Calculated properties

Q: What does r2SCAN+rVV10 give for K2CuBi (Cmcm)?
A: The atomic volume is 33.1 Å3/atom.

Q: What does hybrid DFT (HSE06) give for LiSr4Al3N6 (Im-3m)?
A: The theoretical Eg^dir is 1.35 eV.

Task: estimate the r2SCAN+rVV10 result for PaSbTe (I4/mmm) (spin polarisation off).
Answer: ΔEf -0.79 eV per atom

As measured, ScTe (P63/mmc) has a volume of 24.71 Å³/atom (293 K, diffraction).
Task: estimate the DFT (PBE) result for ScTe (Cmcm).
Answer: atomic volume 30.5 Å3/atom

Q: What does DFT (r2SCAN) give for Rb2FeI4 (P21)?
A: The largest atomic magnetic moment is 3.45 Bohr magnetons and the μ_0M_s is 0.00 T.

Q: What does hybrid DFT (HSE06) give for Ti5Sn2S12 (C2/m)?
A: The theoretical bandgap is 0.86 eV.

Task: estimate the DFT (r2SCAN) result for FeCo3 (P4/mmm).
Answer: ΔEf -0.10 eV per atom

Task: estimate the r2SCAN+D4 result for (POCl3)(P4O9) (R3m).
Answer: atomic volume 17.6 Å3/atom

Task: estimate the DFT (PBE) result for Rb3GdI6 (P21/c).
Answer: ΔEf -1.50 eV per atom

As measured, ThSiTe (tetragonal, P4/nmm) has a density of 7.97 g/cm³ (powder, directly measured).
Task: estimate the DFT (PBE) result for ThSiTe (I4/mmm).
Answer: crystallographic density Dx 8.03 g/cm^3, energy relative to competing phases 16 meV per atom, cohesive energy of the solid 5.31 eV per atom and density of states at the Fermi level 0.24 per eV per atom

Task: estimate the the RPA on formation and cohesion (on PBEsol's orbitals) result for LaPtIn4 (Cmcm) (remark: from fcc In).
Answer: compound formation energy from RPA total energies -0.63 eV per atom

Task: estimate the DFT (PBE) result for Ta2Ge (I4/mcm).
Answer: ΔEf -0.28 eV per atom